When F6LuY (#10) is calculated with PBEsol, the bulk modulus B is 88 GPa.

As measured, Al2O3 (R-3c) has a bulk modulus of 257 GPa (corundum). We ran PET-MAD-S 1.6 (machine-learned potential) on α-aluminum(III) oxide (#167) and found that its bulk modulus B is 239 GPa.

We ran PET-OMat-S (machine-learned potential) on L12 Co3Ta and found that its bulk modulus B is 225 GPa.

We ran PET-MAD-S 1.6 (machine-learned potential) on CGePb2 (#160) and found that its bulk modulus B is 55 GPa.

When Ta2O5 (ditantalum pentoxide) (#59) is calculated with PET-OMAD-S (machine-learned potential) (remark: doubtful), the bulk modulus B is 221 GPa.

We ran PBEsol on Hg6S5Se (#156) and found that its bulk modulus B is 58 GPa.

We ran PBE on NbMoN2 (P-3m1) and found that its bulk modulus B is 327 GPa.

When CuAu-ordered AsGa2P (fixed Al2PAs cell) is calculated with LDA, the bulk modulus B is 78 GPa.

As measured, ScAlO3 (orthorhombic perovskite, Pnma) has a bulk modulus of 232 GPa (298 K). When ScAlO3 (R3) (R3 order with 62% unlike pairs) is calculated with rigid-ion Morse (force field), the bulk modulus B is 232 GPa.

We ran SevenNet-l3i5+D3(BJ) (machine-learned potential) on Ca2BrI3 (P3m1) and found that its bulk modulus B is 14 GPa.

When NaTaO3 (sodium metatantalate) (#161) is calculated with r2SCAN, the bulk modulus B is 144 GPa.

As measured, Re (hcp, P63/mmc) has a bulk modulus of 372 GPa (earlier compression experiment). When Re (rhenium) (#225) is calculated with PET-MAD-S 1.6 (machine-learned potential), the bulk modulus B is 296 GPa.

We ran PET-OMat-S (machine-learned potential) on SnSi4C5 (I-4) and found that its bulk modulus B is 186 GPa.

When AuIn2 (#225) is calculated with PBEsol, the bulk modulus B is 71 GPa.

We ran PET-MAD-S 1.6 (machine-learned potential) on Ge5N8Sn (#6) and found that its bulk modulus B is 157 GPa.

Measurements on WO3 (P21/c) find a bulk modulus of 27 GPa. We ran PBE on h-tungstia (#191) and found that its bulk modulus B is 177 GPa.